Mg2Zn3SSe4 [R3m] (+1.5% equibiaxial strain in (10-10)) was studied in DFT-HSE06, where its theoretical direct gap Eg,dir equals 2.542 eV.

Pd7Ge [Fm-3m] (-1.2% biaxial strain in the (001) plane) was studied in DFT-r2SCAN, where its calculated density equals 11.46 g/cm^3, its ⟨dNN⟩ equals 2.728 Å, its shortest Ge–neighbor distance in the first coordination shell equals 2.728 Å, its longest Ge bond length in the first coordination shell equals 2.771 Å and its (001) out-of-plane strain equals 1.915 %.

B-Ta2O5 (+2% equibiaxial strain in (100)) was studied in DFT-HSE06, where its unit-cell edge length a equals 12.69 Å, its lattice constant b equals 4.971 Å, its unit-cell parameter c equals 5.650 Å, its calculated density equals 8.467 g/cm^3, its ⟨dNN⟩ equals 1.886 Å and its shortest O–neighbor distance in the first coordination shell equals 1.826 Å. In experiments on Ta2O5 (C2/c), a = 12.785, b = 4.854, c = 5.528 Å (X-ray powder diffraction, on the paper's own axes). In experiments on unstrained Ta2O5 (β, orthorhombic), the density is 8.18 g/cm³.

Within rigid-ion Morse (force field), BaAl2ZrO6 [P21/c] (at 2.5 GPa) is found to have a volume of 13.1 A^3/atom.

Within MS1, RuAuP [F-43m] is found to have a volume of 15.1 A^3/atom.

Sr2MgTe3 [P-3m1] was studied in MS2, where its theoretical energy gap equals 2.00 eV.

ordered Ba0.5Sr0.5Si2 [P6/mmm] was studied in DFT (LDA) (remark: doubtful: it includes the strain energy of another functional's geometry), where its ΔHf equals -0.45 eV per atom.

Within RPA@PBEsol, VNi [Pm-3m] (remark: doubtful: it includes the strain energy of another functional's geometry) is found to have a ΔHf of -0.02 eV per atom.

Within DFT-PBEsol, RuCoPbO6 [P312] (uniaxial strain ∥ [0001]: -2.25%) is found to have a density of states within about 0.2 eV of the Fermi energy of 0.430 states/eV per atom, a near-EF spin polarization of 35.95 %, a maximum atom-resolved spin moment of 0.617 Bohr magnetons, an energy difference ΔE with respect to the unstrained lattice of 1.605 meV/atom and a uniaxial stress (+ tensile, − compressive) of -1.502 GPa.

MnSbS2Br [C2/m] (-3% equibiaxial strain in (001)) was studied in DFT-r2SCAN, where its unit-cell edge length a equals 12.34 Å, its lattice constant b equals 3.731 Å, its unit-cell parameter c equals 9.883 Å, its calculated density equals 4.683 g/cm^3, its ⟨dNN⟩ equals 2.551 Å and its shortest Sb–neighbor distance in the first coordination shell equals 2.495 Å. As measured, MnSbS2Br (C2/m) has a = 12.669, b = 3.851, c = 9.585 Å (diffraction, on the paper's own axes).

InAl2N2As [P3m1] was studied in DFT-PBEsol, where its extinction coefficient κ (λ = 589 nm) equals 2.132, its n(193 nm) equals 1.475 and its extinction coefficient κ (λ = 193 nm) equals 1.605.

Within DFT (LDA), ordered Sn0.625Si0.375 [P-4m2] is found to have a density of states within about 0.2 eV of the Fermi energy of 0.110 states/eV per atom.

Mo2PdNiSi2 [F-43m] was studied in DFT-PBEsol, where its ΔHf equals 0.09 eV per atom.

Pt7Co [I4/mmm] was studied in EAM (force field) (remark: not the ground state), where its volume equals 14.5 A^3/atom.

Within r2SCAN+D3(BJ)-ATM, C4H5IN2O [P-1] ((010) in-plane biaxial strain of -4.5%, no out-of-plane cell relaxation) is found to have a theoretical direct gap Eg,dir of 3.875 eV.

Within DFT-PBEsol, Pb4Hg2Se5Te [P-3m1] is found to have a bulk modulus B of 57 GPa.

Mg2Pd6B [Fm-3m] (uniaxial strain ∥ [110]: +1.5%) was studied in DFT-r2SCAN, where its volume equals 14.6 A^3/atom.

CrW3C2N2 [P3m1] was studied in HISS+SOC, where its density of states within about 0.2 eV of the Fermi energy equals 0.266 states/eV per atom.

Zr2Ge [P4/nmm] was studied in DFT-r2SCAN, where its volume equals 20.2 A^3/atom.

C11H13ClN2O [P-1] (+0.5% uniaxial strain along [100]) was studied in HSE06+D3 (remark: doubtful), where its hole effective mass mh* harmonically averaged over directions equals 5.855 mₑ.

Within DFT-r2SCAN, Ba2Sr4N3H3 [C2/m] (+1% biaxial strain in the (010) plane) is found to have a volume of 21.0 A^3/atom.

Within DFT (LDA), Co2FePd [P4/nmm] is found to have a total magnetic moment per atom of 1.57 μB/atom.

Lu2SSe2 [Immm] (uniaxial strain ∥ [001]: +2%) was studied in SevenNet-0 (machine-learned potential), where its volume equals 26.7 A^3/atom.

NbNi3 [R-3m] was studied in DFT-r2SCAN (remark: doubtful: the average over energy may be far from the value at the Fermi level itself, and can even change the other way), where its density of states within about 0.4 eV of the Fermi energy equals 0.762 states/eV per atom.